Simulation summary

W<sub>4</sub>HfTe<sub>8</sub> (space group F-43m, #216) / hybrid DFT (HSE06) / calculated least direct gap: 1.47 eV / calculated band gap with spin-orbit coupling: 1.09 eV
IrSiAsP (space group P2<sub>1</sub>, #4) / DFT (r2SCAN) / calculated least direct gap: 1.04 eV
BiY<sub>6</sub>Te<sub>7</sub>I<sub>7</sub> (space group R32, #155) / r2SCAN+D4 / calculated least direct gap: 2.27 eV
Bi<sub>3</sub>Ge<sub>5</sub>PoO<sub>18</sub>B (space group P1, #1) / r2SCANh / calculated least direct gap: 4.54 eV / density: 6.08 g/cm³
zeta-vanadium(V) oxide / hybrid DFT (HSE06) / calculated least direct gap: 3.17 eV; vs experiment: V2O5 (Pmmn): smallest direct gap = 2.3 eV (powder, diffuse reflectance)
YNaCs<sub>2</sub>H<sub>6</sub> (space group Fm-3m, #225) / hybrid DFT (HSE06) / calculated least direct gap: 4.01 eV / density: 3.19 g/cm³
ZnWO4 (space group P-43m) / hybrid DFT (HSE06) / calculated least direct gap: 6.19 eV / calculated band gap with spin-orbit coupling: 5.99 eV / density: 6.51 g/cm³ / energy above competing phases: 94 meV/atom; vs experiment: ZnWO4 (sanmartinite, P2/c): density = 7.872 g/cm³ (X-ray density)
LiMgCd3InO6 (space group C2/c) / hybrid DFT (HSE06) / calculated least direct gap: 2.50 eV / calculated band gap with spin-orbit coupling: 2.31 eV
NaBiHf2O6 (space group R3) / hybrid DFT (HSE06) / calculated least direct gap: 4.47 eV / calculated band gap with spin-orbit coupling: 4.06 eV
SnMgP<sub>2</sub> (space group I-42d, #122) / hybrid DFT (HSE06) / calculated least direct gap: 2.15 eV / calculated band gap with spin-orbit coupling: 2.14 eV
YAH (yttrium orthoaluminate) / hybrid DFT (HSE06) / calculated least direct gap: 5.70 eV
yttrium oxyfluoride (space group Pnma, #62) / PBE0 / calculated least direct gap: 7.89 eV / calculated band gap with spin-orbit coupling: 7.85 eV / density: 5.56 g/cm³ / energy above competing phases: 68 meV/atom; vs experiment: YOF (R-3m): band gap = 7.2 eV (powder); YOF (rhombohedral, R-3m): density = 5.23 g/cm³ (powder, X-ray density, X-ray diffraction)
gold(I) bromide (space group P3<sub>2</sub>21, #154) / HSE06+D3 / calculated least direct gap: 3.47 eV / density: 8.08 g/cm³; vs experiment: AuBr (tetragonal): density = 7.955 g/cm³
InAs<sub>3</sub>O<sub>6</sub> (space group P2<sub>1</sub>, #4) / hybrid DFT (HSE06) / calculated least direct gap: 4.14 eV / density: 3.84 g/cm³
rubidium tetratitanate (space group P6<sub>3</sub>/m, #176) / DFT (r2SCAN) / calculated least direct gap: 3.65 eV
AgAlTe2 (space group I-42d) / hybrid DFT (HSE06) / calculated least direct gap: 2.12 eV / calculated band gap with spin-orbit coupling: 1.91 eV; vs experiment: band gap = 2.27 eV (chalcopyrite, direct), band gap = 2.35 eV